Simulation summary

When Ni3Si (Pm-3m) is calculated with LDA, the V/N is 10.1 A^3/atom.
When CaLi (Pm-3m) is calculated with r2SCAN, the mass per unit volume is 1.216 g/cm3, the mean nearest-neighbour (NN) spacing is 3.468 angstrom, the lattice parameter along the a axis is 4.005 angstrom and the Ca-site bond length averaged over the 8 nearest neighbours is 3.468 angstrom.
We ran r2SCAN on V3Cu2 (I4/mmm) and found that its V/N is 12.5 A^3/atom.
We ran PBEsol on TiNbSiC (P-6m2) and found that its formation energy is -0.78 eV/atom.
We ran r2SCAN on Zr4Hf4SiGe3 (I4mm) and found that its V/N is 19.8 A^3/atom.
When VPt2S5Se (P3m1) is calculated with rVV10, the second-order elastic constant C13 is 30.16 GPa, the second-order elastic constant C33 is 32.41 GPa, the second-order elastic constant C44 is 19.71 GPa, the largest atomic spin magnetic moment is 1.191 μ_B and the isotropic Poisson ratio (VRH) is 0.266.
We ran GFN1-xTB (tight binding) on Al5P2As2Bi (R3m) (-1% biaxial strain in the (0001) plane) and found that its V/N is 23.8 A^3/atom.
When MoRu2Co (P4/mmm) is calculated with r2SCAN, the mean density of states in a window of roughly ±0.2 eV centred on EF is 0.844 states/eV per atom, the mean carrier speed at the Fermi energy is 4.196 10⁵ m/s, the Drude plasma energy ħω_p averaged over directions is 6.101 eV, the in-plane Drude plasma frequency is 6.311 eV, the unscreened plasma frequency along c is 5.658 eV and the ρ0λ averaged over transport directions is 7.044 10⁻¹⁶ Ω m².
We ran PBEsol on HSE06 bands with spin–orbit coupling on CsRbLi2S2 (P4mm) and found that its spherically averaged electron mobility μn (300 K) is 58.74 cm2/V·s, its basal-plane component of the electron mobility tensor at 300 K is 59.40 cm2/V·s and its μe along c at 300 K is 57.43 cm2/V·s.
When antiperovskite Lu3AlC is calculated with PET-MAD-S 1.6 (machine-learned potential), the formation energy is -0.59 eV/atom.
We ran MS-PBEl on BaSrSi (F-43m) (remark: doubtful) and found that its hole eff. mass (directional harmonic avg.) is 0.705 m₀.
We ran PBEsol on ZrRuNiMg (F-43m) and found that its formation energy is -0.32 eV/atom.
We ran PBEsol on MoB2 (I41/amd) (on the lattice of TaB2) (remark: doubtful) and found that its phonon contribution to the basal-plane electrical resistivity at 300 K is 57.45 μΩ·cm, its phonon contribution to the c-axis resistivity at 300 K is 109.2 μΩ·cm, its λe-ph is 2.775 and its 300 K electron mean free path is 1.085 nm. In the lab, unstrained MoB2 (phase not stated) shows a resistivity of 45 μΩ cm (293 K).
We ran r2SCAN on In4Al4PAs7 (R3m) and found that its V/N is 25.2 A^3/atom.
When Sn3SSe2 (C2/m) is calculated with PET-OMat-S (machine-learned potential), the formation energy is -0.43 eV/atom.
We ran HSE06 on MgCd2HgTe4 (Pm) (at 4 GPa) and found that its minimum optical phonon frequency ω_min at the Γ point (imaginary modes negative) is 15.78 1/cm.
We ran r2SCAN+D3(BJ) on Rb2SrCdCl6 (Fm-3m) and found that its V/N is 31.3 A^3/atom.
When gamma-Si3N4 (Fd-3m) (+2.4% uniaxial strain along [001], other dimensions held) is calculated with PET-OMAD-S (machine-learned potential), the strain energy is 7.590 meV per atom and the uniaxial stress σ (positive in tension) is 11.83 GPa.
We ran SCAN+rVV10 on KRbGa2Te4 (I422) and found that its average electron effective mass is 0.29 m₀.
We ran r2SCAN on chalcostibite CuSbS2 (Pnma) (-1.5% biaxial strain in the (001) plane) and found that its V/N is 20.6 A^3/atom. As measured, unstrained CuSbS2 (Pnma) has a volume of 20.69 Å³/atom (diffraction).
When ZrFe4Au (F-43m) is calculated with PBEsol+DMFT, the largest long-lived d-shell local moment in the paramagnetic state is 1.611 μ_B, the largest instantaneous d-shell moment m_inst is 2.283 μ_B and the ratio of the quasiparticle effective mass to the band mass is 3.837.
When RuCu8 (I4/mmm) is calculated with HSE06, the formation energy is 0.16 eV/atom.
We ran LAK on Ti4Te3Se (C2) (remark: doubtful: it includes the strain energy of another functional's geometry) and found that its formation energy is -0.61 eV/atom.
We ran MACE-MPA-0 (machine-learned potential) on LiSbS (P21/m) and found that its minimum optical phonon frequency ω_min at the Γ point (imaginary modes negative) is 29.21 1/cm.